Experimentally, K2O2 (Cmce) has a formation enthalpy of -494.1 kJ/mol (298.15 K).
Task: estimate the PBE+D3 result for K2O2 (Cmce, no. 64).
Answer: E_form -1.2 eV/atom

When GdScS3 (Pnma) is measured, the band gap is 2.1 eV (optical band gap).
Q: What does PBE0 give for GdScS3 (Pnma, no. 62) (at the r²SCAN equilibrium geometry)?
A: The theoretical energy band gap is 3.5 eV.

Q: What does PET-OMat (a learned potential that was trained on PBE), at its own relaxed structure and not DFT's give for Heusler Rh2MnGe (Fm-3m)?
A: The E_form is -0.4 eV/atom.

In the lab, SrAl2O4 (P21) shows a = 8.444, b = 8.822, c = 5.16 Å (298 K, powder diffraction, on the paper's own axes).
Q: What does SCAN give for monoclinic SrAl2O4?
A: The unit cell dimension a is 5.155 Å, the b lattice parameter is 8.776 Å, the c lattice constant is 8.419 Å and the lattice angle β is 93.60 °.

As measured, NiO (Fm-3m) has a formation enthalpy of -240.1 kJ/mol (powder, tabulated thermochemical value).
Task: estimate the rVV10 result for rock-salt NiO.
Answer: E_form -0.8 eV/atom

In the lab, MgF2 (P42/mnm) shows a volume of 10.88 Å³/atom (diffraction).
Q: What does RPBE give for rutile MgF2 (P42/mnm)?
A: The mean atomic volume is 12 Å³ per atom.

Task: estimate the r2SCAN+D3 result for GdPd (Cmcm, no. 63).
Answer: magnetic moment 3.7 μB per atom

Q: What does BEEF-vdW give for Ca4LaO(BO3)3 (Cm, no. 8)?
A: The isotropic modulus of rigidity is 38.1 GPa, the polycrystalline elastic modulus E is 99.9 GPa, the Poisson coefficient ν in the isotropic approximation is 0.312, the C11 is 144 GPa, the C12 is 55.8 GPa and the C13 is 69.8 GPa.

Q: What does r2SCAN give for 1T-ZrS2 (remark: the highest polar mode's)?
A: The transverse optical phonon frequency at the Γ point is 327 cm^-1.

In experiments on CaSe (Fm-3m), the zone-centre LO phonon is 220 cm⁻¹.
Q: What does B3LYP give for rock-salt CaSe?
A: The top Γ-point phonon frequency ν_max with the long-range dipole-dipole (LO-TO) correction is 257 cm^-1 and the zone-center LO phonon frequency is 257 cm^-1.

As measured, BaSnO3 (Pm-3m) has a longitudinal speed of sound of 6.373 km/s (polycrystal, 95% dense, ultrasonic pulse-echo), a transverse speed of sound of 3814 m/s (cubic, ceramic, ultrasonic pulse-echo) and a Debye temperature of 522 K (ceramic, from elastic constants, 95% dense, ultrasonic pulse-echo).
Q: What does LDA give for cubic BaSnO3 (Pm-3m)?
A: The longitudinal velocity of sound is 6.40 km s⁻¹, the vT is 3.74 km s⁻¹ and the TD is 517 K.

Measurements on K (Im-3m) find a shear modulus of 1.3 GPa (bcc), a Young's modulus of 3.52 GPa, a Poisson's ratio of 0.352, a C11 of 4.16 GPa (6 K) and a C12 of 3.18 GPa (single crystal, 298 K).
Task: estimate the PBE result for K (Im-3m, no. 229).
Answer: isotropic modulus of rigidity 1.24 GPa, polycrystalline elastic modulus E 3.33 GPa, Poisson coefficient ν in the isotropic approximation 0.346, C11 4.1 GPa, C12 3.4 GPa and C13 3.4 GPa

In the lab, EuS (Fm-3m) shows a C44 of 27.3 GPa (NaCl type, single crystal).
Q: What does HSE06 give for rock-salt EuS?
A: The C33 is 121 GPa, the C44 is 28.2 GPa and the C66 is 28.2 GPa.

Measurements on Ti5Ge3 (P63/mcm) find a formation enthalpy of -558.4 kJ/mol (powder, 298 K, Knudsen effusion mass spectrometry).
Q: What does PET-OMATPES (a learned potential that was trained on r2SCAN), at its own relaxed structure and not DFT's give for Ti5Ge3 (P63/mcm, no. 193)?
A: The E_form is -0.8 eV/atom.

As measured, MnSe2 (P-3m1) has a saturation moment per atom of 1.3 μB (monolayer, film, approximate, MBE-grown on GaSe-seeded GaAs).
Q: What does B3LYP give for pyrite-type MnSe2 (remark: in its own antiferromagnetic order)?
A: The magnetic moment is 0.0 μB per atom.

Experiment gives ThS (Fm-3m) a = 5.682 Å (face-centred cubic).
Task: estimate the r2SCAN+D4 result for rock-salt ThS.
Answer: unit cell dimension a 5.706 Å

Task: estimate the optB86b-vdW result for Cd2SiO4 (Fddd).
Answer: E_form -2.0 eV/atom

Experiment gives CaTe (Fm-3m) a volume of 31.93 Å³/atom (diffraction).
Q: What does optB86b-vdW give for rock-salt CaTe?
A: The mean atomic volume is 32 Å³ per atom.

Q: What does DD-RSH-CAM give for pyrite FeS2 (at the r²SCAN equilibrium geometry)?
A: The theoretical energy band gap is 2.4 eV.

When ZnCO3 (R-3c) is measured, the bulk modulus is 124 GPa.
Task: estimate the LAK result for smithsonite (ZnCO3).
Answer: bulk modulus 139 GPa

As measured, Bi2S3 (Pnma) has a volume of 25.35 Å³/atom (diffraction).
Task: estimate the r2SCAN result for bismuthinite (Bi2S3) (Pnma, no. 62).
Answer: mean atomic volume 26 Å³ per atom

Q: What does r2SCAN+rVV10 give for rhombohedral Bi2Se3 (R-3m)?
A: The C33 is 35.1 GPa, the C44 is 18.1 GPa and the C66 is 30.5 GPa.

Measurements on NaYTe4O10 (P42/nbc) find a volume of 16.82 Å³/atom (298 K, diffraction).
Task: estimate the r2SCAN0 result for NaYTe4O10 (P42/nbc, no. 133).
Answer: mean atomic volume 17 Å³ per atom

Measurements on FeCr2O4 (Fd-3m) find a = 8.37 Å (H1_1 (spinel type), diffraction).
Task: estimate the revPBE+D3 result for FeCr2O4 (Fd-3m) (remark: D3 may have made this false).
Answer: unit cell dimension a 8.334 Å

In experiments on K3GdF6 (P21/c), a = 6.376, b = 6.592 Å (single crystal, single-crystal X-ray diffraction, on the paper's own axes).
Task: estimate the HSEsol result for K3GdF6 (P21/c).
Answer: unit cell dimension a 6.305 Å, b lattice parameter 6.558 Å, c lattice constant 10.860 Å and lattice angle β 124.08 °

In experiments on B2S3 (P21/c), the volume is 20.04 Å³/atom (diffraction).
Q: What does r2SCAN give for monoclinic B2S3 (P21/c)?
A: The mean atomic volume is 21 Å³ per atom.

In the lab, HgCr2S4 (Fd-3m) shows an optical gap of 1.4 eV (spinel, 298 K).
Task: estimate the r2SCANh result for HgCr2S4 (Fd-3m) (on the r2SCAN structure).
Answer: theoretical energy band gap 1.0 eV

Task: estimate the optB88-vdW result for orthorhombic perovskite LaGaO3.
Answer: C33 291 GPa, C44 92.1 GPa and C66 96.6 GPa

When YIr2 (Fd-3m) is measured, the formation enthalpy is -178.2 kJ/mol (powder, direct synthesis calorimetry at 1473 K).
Q: What does optB86b-vdW give for C15 YIr2 (Fd-3m, no. 227)?
A: The E_form is -0.8 eV/atom.

Experimentally, MoC (simple hexagonal, P-6m2) has a formation enthalpy of -8.4 kJ/mol (298 K).
Q: What does r2SCAN give for gamma'-MoC?
A: The E_form is 0.1 eV/atom.

Q: What does B3LYP give for half-Heusler HfPdSn?
A: The E_form is -0.8 eV/atom.

In experiments on CsCl (Pm-3m), the static permittivity is 6.68 (4.2 K).
Task: estimate the PBE0 result for α-CsCl.
Answer: static dielectric constant ε0 9